We ran LDA on LiAlNbP3 (Ama2) (on the lattice of LiAlVP3) (remark: doubtful: the average over energy may be far from the value at the Fermi level itself, and can even change the other way) and found that its mean density of states in a window of roughly ±0.4 eV centred on E_F is 0.330 states/eV per atom.
We ran r2SCAN on Ba3PBi (P-6m2) and found that its mean atomic volume is 49.7 A^3/atom.
When a two-dimensional crystal of molybdenum(VI) oxide is calculated with HSE06, the theoretical minimum vertical band gap is 3.869 eV.
We ran rigid-ion Morse (force field) on Mg2Sn2GeO8 (C2/m) and found that its mean atomic volume is 11.8 A^3/atom.
We ran PBE on rock-salt lithium fluoride (-1% uniaxial deformation along [001]) and found that its lowest optical-branch frequency at the BZ center (negative for an imaginary mode) is 268.6 1/cm, its average electronic part of the relative permittivity is 2.051, its n_avg (long-wavelength limit, mean over directions) is 1.432 and its birefringence n_∥ − n_⊥ relative to the optic axis is -0.002. When unstrained LiF (Fm-3m) is measured, the electronic permittivity is 1.92 and the refractive index is 1.4 (approximate).
We ran r²SCAN+rVV10 on HfGeTi2O8 (Pmm2, #25) and found that its theoretical electronic band gap is 2.81 eV.
When SrCaHf2O6 (P4/mmm, #123) is calculated with HSE06, the theoretical minimum vertical band gap is 5.661 eV.
When ordered Sn0.3Si0.7 (R3m, #160) (biaxial ε_∥ = -2.4%, (0001) plane) is calculated with r2SCAN (remark: without LO-TO splitting), the highest-frequency Γ mode without LO–TO splitting is 493 1/cm.